Q: What does GFN1-xTB (tight binding) give for GaAlAsP in Cm (+1.5% uniaxial strain along [100])?
A: The atomic volume is 22.4 Å^3/atom.

Q: What does PBE+D3(BJ) give for CuAu-I-type Ga2AsSb (uniaxially strained by +3% along [001])?
A: The atomic volume is 26.4 Å^3/atom.

Q: What does PET-OMat-S (machine-learned potential) give for HfZn2Al in P4/mmm (on the lattice of HfZn2Ga)?
A: The arithmetic mean of the Voigt and Reuss shear moduli is 59.14 GPa, the isotropic Young's modulus in the Voigt–Reuss–Hill (VRH) scheme is 149.0 GPa, the elastic stiffness coefficient c11 is 164.0 GPa, the elastic stiffness coefficient c12 is 91.44 GPa, the elastic stiffness coefficient c13 is 64.09 GPa and the elastic stiffness coefficient c33 is 166.3 GPa.

Q: What does DFT (PBEsol) give for MnTe in P6_3/mmc, #194 (under an applied pressure of 3 GPa)?
A: The cell parameter a is 3.893 angstrom, the c-axis lattice parameter is 6.080 angstrom, the mass density is 7.596 g/cc, the mean nearest-neighbor separation is 2.713 angstrom, the minimum first-shell distance around Mn is 2.713 angstrom and the distance from Mn to its farthest first-shell neighbor is 3.040 angstrom.
When MnTe (P63/mmc) at ambient pressure is measured, a = 4.155, c = 6.711 Å (diffraction). When MnTe (α, NiAs type, P63/mmc) at ambient pressure is measured, the density is 6.062 g/cm³ (298 K, X-ray unit cell volume).

Q: What does DFT (r2SCAN) give for MoAl in Cmmm (+4.5% uniaxial strain along [100])?
A: The atomic volume is 15.3 Å^3/atom.

Task: estimate the DFT (PBEsol) result for CdCo3O4 in Pm, #6 (remark: not the ground state).
Answer: atomic volume 12.0 Å^3/atom

Task: estimate the PET-OMAD-S (machine-learned potential) result for YScAlN3 in P3m1, #156 (uniaxially strained by +2.4% along [1-100]).
Answer: E(ε) − E(0) 5.170 meV per atom and σ_uniaxial (tensile > 0) 5.948 GPa

Q: What does rev-vdW-DF2 give for WMoTe4 in P-6m2 (+1% biaxial strain in the (0001) plane)?
A: The out-of-plane strain normal to (0001) is -0.530 %.

Q: What does DFT (LDA) give for LiMg2Pt in Fm-3m (+1% biaxial strain in the (111) plane)?
A: The atomic volume is 15.8 Å^3/atom.

Q: What does PET-OMat-S (machine-learned potential) give for MgCd2ZnTe4 in I-4, #82 (ε_biax = +0.5% in the (001) plane)?
A: The E(ε) − E(0) is 0.201 meV per atom and the average in-plane stress (tensile positive) is 0.194 GPa.

Q: What does r2SCAN+D3(BJ) give for PbSnAs2 in R3m, #160?
A: The atomic volume is 33.6 Å^3/atom.

Task: estimate the revPBE result for a sheet of V3GeSe8 (remark: doubtful).
Answer: density of states within about 0.2 eV of the Fermi energy 0.516 states/eV per atom and spin polarization ratio near the Fermi energy 14.29 %